DFT results

Task: estimate the PBEsol result for 2H delafossite CuInO2 ((0001)-plane biaxial strain: -3%).
Answer: length of lattice vector a 3.201 Å, lattice constant c 11.80 Å, density ρ 6.671 g/cm3, mean nearest-neighbour (NN) spacing 1.920 Å and relative change in the (0001) interplanar spacing 1.939 %

Q: What does HSE06@PBE give for ordered W0.5Mo0.5S2 in #187?
A: The computed Eg is 1.39 eV.
In experiments on W0.5Mo0.5S2 (alloy, P63/mmc), the band gap is 1.4 eV (photoluminescence at ambient conditions).

Task: estimate the PET-OMAD-S (machine-learned potential) result for ordered Ge0.5Sn0.5O2 in #115 (remark: without LO-TO splitting).
Answer: highest-frequency Γ mode without LO–TO splitting 770 cm-1

Q: What does SCAN give for ordered Ta0.5Nb0.5Co3 in #187?
A: The volume per atom is 11.5 A^3/atom.

Task: estimate the PBE result for AlB2-type TiB2 in P6/mmm.
Answer: formation enthalpy -1.06 eV/atom
Experimentally, it has a formation enthalpy of -293.3 kJ/mol, or -1.013 eV/atom.

Q: What does r2SCAN give for I3MnO9 in #4?
A: The largest local spin magnetic moment μ_spin is 3.750 μB.

Q: What does PBE give for Cd4Pt3 in #12?
A: The density ρ is 11.66 g/cm3, the mean nearest-neighbour (NN) spacing is 2.748 Å, the length of lattice vector a is 12.55 Å, the unit-cell parameter b is 4.472 Å, the lattice constant c is 5.559 Å and the β angle of the conventional unit cell is 109.1 degrees.

Task: estimate the PET-OMat-S (machine-learned potential) result for HfSiGe2 in P3m1.
Answer: lowest zone-centre optic mode frequency (negative when imaginary) 10.59 cm-1

Q: What does PBE give for SiTi in #65 ((001)-plane biaxial strain: +2.25%)?
A: The volume per atom is 14.9 A^3/atom.

Q: What does PBE give for β-quartz O2Si ((10-10)-plane biaxial strain: -1.5%) (remark: doubtful)?
A: The mh* (harmonic average over directions) is 2.459 m₀.

Q: What does r2SCAN give for Mo (P = 6 GPa)?
A: The average DOS within approximately ±0.2 eV of the Fermi level is 0.564 states/eV per atom and the mean Fermi velocity ⟨vF⟩ is 8.487 10⁵ m/s.

Task: estimate the HSE06 result for a two-dimensional (2D) nanosheet of BiSbSe4Sn (remark: doubtful).
Answer: electron affinity 4.88 eV

Q: What does PET-MAD-S 1.6 (machine-learned potential) give for Ag10BaLa in #47?
A: The lowest zone-centre optic mode frequency (negative when imaginary) is 38.87 cm-1.

Q: What does SevenNet-l3i5 (machine-learned potential) give for C2SnTi in #166 (remark: without LO-TO splitting)?
A: The highest-frequency Γ mode without LO–TO splitting is 646 cm-1.

Task: estimate the optB86b-vdW result for CoGe4Ni2Ru in #6 (remark: doubtful: it includes the strain energy of another functional's geometry).
Answer: formation enthalpy -0.27 eV/atom

Q: What does PBEsol give for ceria (CeO2)?
A: The lowest zone-centre optic mode frequency (negative when imaginary) is 279.8 cm-1, the relative permittivity εr (electronic contribution, averaged over directions) is 7.819, the isotropically averaged refractive index n(λ → ∞) is 2.796 and the refractive index difference ne − no is 0.000.
As measured, it has an electronic permittivity of 5.31 (single crystal, transmissivity and reflectivity) and a refractive index of 2.2 (cubic, at 5000 nm).

Task: estimate the PBEsol result for LiAgIn2S4 in I-4 (remark: doubtful).
Answer: relative permittivity εr (electronic contribution, averaged over directions) 6.348

Q: What does PBE give for ordered Sc0.4In0.4Al0.2N in #160 ((0001)-plane biaxial strain: -1.2%)?
A: The volume per atom is 11.4 A^3/atom.

Task: estimate the LDA result for CrHfN3Ta in #156 (at the lattice parameters of HfTiTaN3).
Answer: total magnetic moment per atom 0.34 μB/atom

Task: estimate the r2SCAN result for CdMn2Te3 in #164.
Answer: total magnetic moment per atom 0.00 μB/atom

Q: What does HSE06 give for a sheet of GdYBr6?
A: The computed Eg is 5.38 eV.

Task: estimate the MACE-MPA-0 (machine-learned potential) result for Co2Ir in #156 (uniaxial strain ∥ [1-100]: +0.5%).
Answer: strain-induced change in total energy 0.384 meV atom⁻¹ and stress along the uniaxial loading direction (positive for tension) 1.973 GPa

Q: What does PBE give for Ti2NbN3 in P-3m1 (+0.75% uniaxial strain along [0001])?
A: The volume per atom is 10.0 A^3/atom.

Q: What does PBEsol+U give for gahnite (Al2O4Zn) ((001)-plane biaxial strain: +1.2%)?
A: The conduction-band effective mass is 0.35 m₀.